Compound & Space group & System & Functional & Remark & Result & experiment \\
\hline
orthorhombic CoPd$_2$Te$_2$ (010) surface & Ibam, no. 72 & treated as non-magnetic & r2SCAN+rVV10 & - & surface energy 0.58 J/m2 & - \\
orthorhombic Sc$_2$CuSi$_3$ & Fmmm, no. 69 & - & r2SCAN meta-GGA & - & product of λ and the phonons' mean square energy 179 meV²; logarithmic mean energy of the phonons that couple in r2SCAN, with any correction for spin-orbit coupling 22.3 meV & - \\
orthorhombic FeGaO$_3$ & Pna2$_1$, no. 33 & - & r2SCAN+U & - & net magnetic moment 0.00 μB/atom & saturation moment per atom = 0.09 μB (orthorhombic Pc2_1n, ceramic, 5 K, vibrating sample magnetometry) \\
CuPt-type In$_{0.5}$Ga$_{0.5}$P (10-11) surface & - & - & r2SCAN meta-GGA & may be polar & surface energy 0.93 J/m2 & - \\
rhombohedral V$_3$MoO$_6$ & R3, no. 146 & - & r2SCAN+U & - & lowest optical vibration at Γ 205 cm⁻¹ & - \\
hexagonal ordered Sr$_{0.5}$Ca$_{0.5}$Cd$_2$ & P6/mmm, no. 191 & - & r2SCAN meta-GGA & - & shear modulus 18 GPa; Young's modulus 45 GPa & - \\
HgIn2O4 & Fd-3m & wavelength: 520, thickness: 2000, diameter: 50, bias: 3, gap: HSE06, bands: semilocal, hole mobility: 20 & HSE06, with r2SCAN's spin-orbit correction & with an input set by hand & calculated band gap in the photodiode 1.55 eV & - \\
PbTe3 & P4/mmm & - & r2SCAN+rVV10 & - & bulk modulus 49 GPa & - \\